Simulation summary

## Bi2CaMg2 in P-3m1
PET-OMat-S (machine-learned potential) results
V/N: 30.9 Å³/atom
lab value: volume 29.76 Å³/atom (diffraction)

## Ge3N8Si3 in Imm2, uniaxial [100] strain of -3%
r²SCAN+D3(BJ) results
theoretical Eg^dir: 2.756 eV

## H4ScZr in R-3m, fixed ScTiH4 cell
PBEsol results
D(E) averaged from about 0.2 eV below to about 0.2 eV above EF: 0.216 states/eV per atom

## C3Hf2Ta in P-3m1
PET-OMAD-S (machine-learned potential) results
bulk elastic modulus: 255 GPa

## BN2Sc in C2/m
LDA results
remark: doubtful: the gap is so narrow that the bands may be inverted
average electron effective mass: 0.63 m_e

## N6TaW5 in Pm
SCAN results
D(E) averaged from about 0.4 eV below to about 0.4 eV above EF: 0.433 states/eV per atom

## iron oxyfluoride (FeOF) in Pmn2_1
LDA results
theoretical Eg: 0.90 eV

## CSi4Sn in Cm
MACE-MPA-0 (machine-learned potential) results
remark: without LO-TO splitting
top zone-centre optical mode: 706 1/cm

## Ge2O6SnZr in Amm2
PBEsol results
V/N: 13.5 Å³/atom

## Ge3Si2Sn in P3m1
GFN1-xTB (tight binding) results
bulk elastic modulus: 69 GPa

## carbon (C) in Fd-3m, P = 6 GPa
PBE results
theoretical Eg^dir: 5.611 eV
lab value: C (diamond, Fd-3m) at ambient pressure: smallest direct gap 7.0 eV (approximate, optical spectrum threshold)

## hafnium titanate (HfTiO4) in I-4m2
PBE results
V/N: 12.9 Å³/atom